Simulation summary

Compound & Space group & System & Method & Remark & Result & measured \\
\hline
Mg$_{5}$La$_{6}$Ag & Cmmm & neutral silver antisite on the lanthanum site (Ag$_{La}$) (14-fold site), 36-atom cell, from the pure elements & HSE06 & doubtful: it includes the strain energy of another functional's geometry & formation enthalpy 1.04 eV & - \\
Pt$_{2}$Pd$_{3}$ & I4/mmm & - & r²SCAN & - & unit cell dimension a 2.770 angstrom; cell parameter along the c axis 19.57 angstrom & - \\
Rh$_{2}$Co & P$\bar{3}$m1 & (10$\bar{1}$0) slab, 9.1 Å film & r²SCAN & - & average nearest-neighbor distance ⟨d$_{NN}$⟩ 2.521 angstrom; extent of the slab's atomic coordinates along the surface normal 8.234 angstrom; minimum distance between any two atoms 2.355 angstrom & - \\
LuFe$_{2}$Si$_{2}$ & I4/mmm & - & PET-OMat-S (machine-learned potential) & - & V/N 14.4 Å^3/atom & - \\
YZrZn & Cmcm & neutral zinc vacancy (V$_{Zn}$), 36-atom cell, from the pure elements & PET-OMat-S (machine-learned potential) & - & formation enthalpy 1.33 eV & - \\
RbHgBr$_{3}$ & C2/m & - & LDA & - & directionally averaged hole effective mass (harmonic mean) 1.082 m0 & - \\
HfTiTa$_{2}$Se$_{8}$ & P$\bar{1}$ & - & rev-vdW-DF2 & - & density of states within about 0.4 eV of the Fermi energy 0.453 states/eV per atom; ΔH$_{mix}$ relative to TiTaSe$_{4}$ (C2/m) and HfTaSe$_{4}$ (C2/m) 2.915 meV per atom & - \\
B8 AlP & - & - & PBEsol & - & ΔH$_{f}$ -0.40 eV atom⁻¹ & AlP (F-43m): formation enthalpy = -0.8628 eV/atom (single crystal, 298 K) \\
ThSi2-type YSi2 & I41/amd & Re substituting for Si, 1 in 20 & r2SCAN+SOC & - & density of states within about 0.4 eV of the Fermi energy 0.429 states/eV per atom & - \\
TiNiAs & Pnma & - & r²SCAN & - & density of states within about 0.4 eV of the Fermi energy 0.670 states/eV per atom & - \\
Mg$_{2}$Fe$_{3}$P & R$\bar{3}$m & ruthenium at the iron position (Ru$_{Fe}$), 1 in 12 & r²SCAN & not the ground state & substitution energy -0.61 eV & - \\
Mg2Ir2LiZn3 & C222 & - & LDA & - & calculated band gap E$_{g}$ 0.00 eV & - \\
In7GaP7As & Pm & neutral In vacancy (site 5 of 7), 32-atom cell & r²SCAN & - & mean radial displacement of the defect's first coordination shell (positive outward) -0.124 angstrom; displacement d$_{max}$ of the most displaced host atom 0.381 angstrom & - \\
SnSiGe$_{2}$ & P$\bar{4}$m2 & carbon at the germanium position (C$_{Ge}$) (next to 4 Si), 1 in 16 & HSE06 & - & calculated ε(lowest unoccupied) − ε(highest occupied) 0.186 eV & - \\
Cu$_{2}$MoSe$_{4}$ & I$\bar{4}$2m & sheet, 1 layer & rVV10 & - & ionisation energy 5.29 eV & - \\
HfMoN2 & Pnma & (100) surface, 5.4 Å film & r²SCAN & - & density of states within about 0.2 eV of the Fermi energy 0.378 states/eV per atom & - \\
Eu2Zn4SiGe3 & Amm2 & - & HSE06 & - & total magnetic moment per atom 1.41 μ_B/atom & - \\
post-perovskite MgGeO3 & Cmcm & Ti substituting for Mg, 1 in 6 & B1WC & doubtful: the moment doesn't fit the electron count, so bands are partly filled on this k-mesh & calculated max. energy gap near E$_{F}$ 3.446 eV; calculated ε(lowest unoccupied) − ε(highest occupied) 0.000 eV; net spin magnetisation per cell 1.75 Bohr magnetons; largest local spin magnetic moment μ$_{spin}$ 1.405 Bohr magnetons & undoped MgGeO3 (Pbca): optical gap = 5.68 eV (polycrystal, 295 K, diffuse reflectance) \\
Ti$_{2}$CPb & C2/m & - & PBEsol & - & bulk modulus B$_{0}$ 126 GPa & - \\
Sc$_{3}$Ga & - & (10-10) film, about 11 Å thick, with Fe for the outermost Sc & PBEsol & - & calculated band gap E$_{g}$ 0.00 eV & - \\
In$_{3}$AlAs$_{3}$Sb & Pmm2 & phosphorus at the antimony position (P$_{Sb}$), 1 in 4 & HSE06 & - & calculated max. energy gap near E$_{F}$ 0.774 eV; calculated ε(lowest unoccupied) − ε(highest occupied) 0.774 eV & - \\
Pt$_{2}$NiCuAl$_{6}$ & P3m1 & neutral platinum interstitial (Pt$_{i}$), 30-atom cell, from the pure elements & HSE06 & doubtful: it includes the strain energy of another functional's geometry & formation enthalpy -1.97 eV & - \\
Co2RhPd12 & C2/m & - & PBEsol & doubtful: it relaxed to a cell whose proportions differ from the given one's by over 8% & total magnetic moment per atom 0.53 μ_B/atom & - \\
CaScS$_{2}$ & R$\bar{3}$m & neutral interstitial nitrogen atom (N$_{i}$), 28-atom cell & HISS & - & density of states within about 0.4 eV of the Fermi energy 0.268 states/eV per atom & - \\